Computed values

[SevenNet-0 (machine-learned potential)] CoIrRu2CuAl5 (space group Pm): lowest q = 0 optical phonon frequency ν_opt (minus sign if imaginary) = 83.71 cm-1
[PET-MAD-S 1.6 (machine-learned potential)] B2Te5 (space group I4/m): heat of formation = 0.2 eV per atom
[r2SCAN] ScAl2N3 (space group P63mc): cell volume per atom = 12 Å³ per atom
[SevenNet-l3i5+D3(BJ) (machine-learned potential)] Na2TaNbO6 (space group P4mm): heat of formation = -2.6 eV per atom
[PBEsol] Sr2PbSnO6 (space group Fm-3m): cell volume per atom = 14 Å³ per atom
[rigid-ion Morse (force field)] tetragonal BaTiO3 (space group P4mm), -1.2% biaxial strain in the (001) plane (remark: doubtful): strain energy E_s = 2.505 meV/atom, ⟨σ_∥⟩ (tension positive) = -2.639 GPa
[HSE06@PBE] Mg2CdO3 (space group C2/m): computed minimum vertical band gap = 3.932 eV
[r2SCAN] TiSi3O8 (space group P3m1), +4.5% (10-10) biaxial strain, out-of-plane dimension fixed (remark: doubtful): conduction-band effective mass = 6.04 m₀
[PBE] Mg7Se2Te5 (space group R3m): computed minimum vertical band gap = 1.808 eV
[SevenNet-l3i5 (machine-learned potential)] SrSnF4 (space group R-3m): cell volume per atom = 17 Å³ per atom
[PBEsol] FeCo2 (space group P-6m2), -2.4% (0001) biaxial strain (remark: doubtful): lattice constant a = 2.384 Å, c-axis length = 11.85 Å, ρ = 9.897 g/cm³, mean NN distance = 2.384 Å, shortest Co nearest-neighbour distance = 2.384 Å, distance from Co to its farthest first-shell neighbor = 2.435 Å
[mBJ] Ag2TaNbO6 (space group P4/m): conduction-band effective mass = 0.56 m₀
[PBEsol] Cs2HgBiF6 (space group Fm-3m): ρ = 5.990 g/cm³, mean NN distance = 2.501 Å, lattice constant a = 9.566 Å, ⟨d_NN⟩ (Cs site, 12-fold coordination) = 3.385 Å
[HSE06] zinc-blende ZnS (space group F-43m): computed minimum vertical band gap = 3.467 eV [experiment: band gap = 3.7 eV (zinc blende)]
[PW91] monoclinic potassium hexabromostannate (remark: doubtful: it includes the strain energy of another functional's geometry): energy per atom referenced to the Fm-3m structure = -17.39 meV/atom
[PBEsol] ReIrCu2N6 (space group R-3), at 12 GPa: cell volume per atom = 10 Å³ per atom
[PBE+D3(BJ)] alpha-stannous oxide, +1.2% (001) biaxial strain: computed minimum vertical band gap = 1.839 eV [experiment: unstrained SnO (P4/nmm): smallest direct gap = 2.27 eV]
[PBE] rhombohedral lanthanum aluminum oxide (space group R-3c), -2% (0001) biaxial strain: strain energy E_s = 12.00 meV/atom, ⟨σ_∥⟩ (tension positive) = -8.841 GPa
[SevenNet-0 (machine-learned potential)] Pb2ZrSnO6 (space group R3m): energy per atom referenced to the P4mm structure = -14.49 meV/atom
[bond-order (force field)] Cd2SeTe (space group R3m): cell volume per atom = 31 Å³ per atom
[optB88-vdW] La2WS6 (space group R-3), at 1.5 GPa: cell volume per atom = 22 Å³ per atom
[LDA] Ti5ZrN6 (space group P-3m1): computed E_gap = 0.0 eV
[PBEsol] clausthalite (lead(II) selenide), +0.5% (111) biaxial strain: strain energy E_s = 0.302 meV/atom, ⟨σ_∥⟩ (tension positive) = 0.362 GPa
[r2SCAN] trigonal cesium bismuth bromide, uniaxial [1-100] strain of +4.5% (remark: without LO-TO splitting): highest-frequency Γ mode without LO–TO splitting = 188 cm-1 [experiment: unstrained Cs3Bi2Br9 (trigonal (I), P-3m1): highest zone-centre phonon = 192 cm⁻¹ (powder, 300 K, Raman)]